GFN1-xTB (tight binding) run on NbWMo2S8 (Cm, monoclinic), uniaxial [010] strain of +2.4%, laterally clamped (remark: doubtful: the average over energy may be far from the value at the Fermi level itself, and can even change the other way) finished: mean density of states in a window of roughly ±0.4 eV centred on EF = 0.364 states/eV per atom
PET-OMat-S (machine-learned potential) run on Sc5InAlN7 (Cm), -0.8% biaxial strain in the (001) plane finished: volume per atom = 11.2 Å^3/atom
PET-MAD-S 1.6 (machine-learned potential) run on Hg2ZnTe3 (I-4m2) (remark: without LO-TO splitting) finished: highest-frequency Γ mode without LO–TO splitting = 172 cm-1
PET-OMAD-S (machine-learned potential) run on SnSi3 (P3m1, trigonal), +1.6% axial strain in the [11-20] direction finished: volume per atom = 23.4 Å^3/atom
PBEsol+SOC run on B2 MnHg finished: mean density of states in a window of roughly ±0.4 eV centred on EF = 0.604 states/eV per atom, largest local magnetic moment (spin contribution) = 3.839 μ_B [experiment: ordered moment 3.9 μB (for Mn, neutron diffraction)]
PET-OMat-S (machine-learned potential) run on W2CoSi (F-43m, cubic) finished: longitudinal sound velocity vl (polycrystalline) = 4.843 km s⁻¹, aggregate shear-wave velocity VS = 2.029 km s⁻¹, θD from the mean sound velocity = 283.7 K
DFT (PBE) run on Y3AlO6 (R3, rhombohedral) finished: theoretical energy band gap = 4.70 eV
rev-vdW-DF2 run on h-boron nitride (P6_3/mmc, hexagonal), +3.6% axial strain in the [1-100] direction finished: volume per atom = 9.2 Å^3/atom [experiment: unstrained BN (P63/mmc): volume 9.04 Å³/atom (diffraction)]